With r2SCAN, we obtain for Sm2InGe2 [P4/mbm, #127] a mean atomic volume of 23.9 Å³ per atom. Experimentally, it has a volume of 23.23 Å³/atom (120 K, diffraction).